compound; symmetry; system; method; remark; result; lab value
β-Si3N4; P63/m; -1% uniaxial strain along [1-100]; PBEsol+D3(BJ); -; average volume per atom 10.3 A^3/atom; unstrained Si3N4 (P63/m): volume 10.42 Å³/atom (diffraction)
full-Heusler GeMnNi₂; -; at a pressure of 2.5 GPa; DFT (PBE); -; calculated band gap 0.00 eV; -
GaInN₂; Cm; -; DFT (PBEsol); -; calculated lowest direct band-gap energy E_dir 0.339 eV; In0.5Ga0.5N (alloy, wurtzite, P63mc): band gap 1.75 eV (film, 295 K, optical absorption)
CsCl-type CuTi; -; initial structure: P4/mmm; DFT (PBEsol); doubtful: it includes the strain energy of another functional's geometry; structural energy difference relative to the P6̄m2 form -130.4 meV per atom; -
PbSi3C2Ge2; P3m1; -; GFN1-xTB (tight binding); -; average volume per atom 17.3 A^3/atom; -
GeN₈Si₅; R3̄m; at a pressure of 3 GPa; PET-OMat-S (machine-learned potential); -; average volume per atom 8.6 A^3/atom; -
CoF₃K; P4/mmm; uniaxial strain ∥ [100]: -2%; HSEsol; -; net spin moment 0.00 μB per atom; -
Ag₂P₂Y; I4/mmm; -; vdW-DF; -; average volume per atom 20.2 A^3/atom; -
S₂Sn; -; freestanding sheet, uniaxial strain of +1.6% parallel to the shortest primitive vector, no Poisson relaxation; DFT (PBEsol); -; calculated lowest direct band-gap energy E_dir 1.797 eV; -
CdPbS₂; P4/mmm; at a pressure of 6 GPa; DFT (PBE); -; density of electronic states g(E) within roughly 0.2 eV on either side of the Fermi level 0.140 states/eV per atom; -
CrP₃TaW; P3m1; at the lattice parameters of TaWMoP₃; DFT-LDA; -; "mean nearest-neighbour (NN) spacing 2.428 Å; mean Cr-site bond distance (CN = 6) 2.357 Å"; -
Re₂ScTaV₂; Imm2; at a pressure of 4 GPa; DFT (PBEsol); -; "first-shell Re bond distance (max.) 2.564 Å; volumetric strain -1.675 %"; -
CaO₂Sn; P4mm; -; rVV10; -; CBM effective mass 0.41 m0; -
Ga3PAs2; Cm; -1.2% uniaxial strain along [001]; GLLB-SC; doubtful: the result may have an error that comes from the set-up or the analysis; CBM effective mass 0.09 m0; -
BiO₆Sr₂Ta; P4/mmm; -; DFT (PBEsol); -; density of electronic states g(E) within roughly 0.2 eV on either side of the Fermi level 0.095 states/eV per atom; -
Pb₄SnTe₅; C2/m; +1% (100) biaxial strain, out-of-plane dimension fixed; MACE-MPA-0 (machine-learned potential); -; "ΔE vs. the undeformed cell 1.898 meV per atom; average in-plane stress (σxx + σyy)/2 (tensile > 0) 0.855 GPa"; -
SSeZr; C2/m; -; PBE+D3(BJ); -; lowest ω_opt(Γ) (< 0 if imaginary) 65.78 cm^-1; -
SSe₃Ta₂Te₄V₂; -; freestanding sheet, at the lattice parameters of Ta₂Nb₂Se₃STe₄; DFT (PBE); -; "mean nearest-neighbour (NN) spacing 2.582 Å; vertical height h between the lowest and highest atoms 3.815 Å; mean V-site bond distance (CN = 6) 2.645 Å"; -
MgO₈Sn₇; I4mm; -; PBE+D3(BJ); -; "cell length a 3.856 Å; c 37.52 Å; ρ 5.855 g cm⁻³; mean nearest-neighbour (NN) spacing 2.188 Å; shortest Mg–X distance (X in the first shell) 1.984 Å; first-shell Mg bond distance (max.) 1.984 Å"; -
Ti4AlC2Sn; P-6m2; +4.5% shear strain between [11-20] and [0001]; LAK; -; density of electronic states g(E) within roughly 0.2 eV on either side of the Fermi level 0.323 states/eV per atom; -
GeN₂Zn; P6̄m2; -; LDA (VWN); -; ⟨vF⟩ 3.406 10⁵ m/s; -
CHfNZr; P4/mmm; at a pressure of 4.5 GPa; DFT (r2SCAN); -; average volume per atom 12.1 A^3/atom; -
MgS₄Zn₃; P3m1; -; DFT (PBEsol); without LO-TO splitting; maximum zone-center phonon frequency (no LO-TO splitting) 390 cm^-1; -
defect chalcopyrite Ga₂S₄Zn; -; uniaxial strain ∥ [100]: +0.5%; DFT (PBEsol); -; "harmonic mean of the directional hole effective masses 0.437 m0; ΔE vs. the undeformed cell 0.053 meV per atom; uniaxial stress σ (positive in tension) 0.246 GPa"; -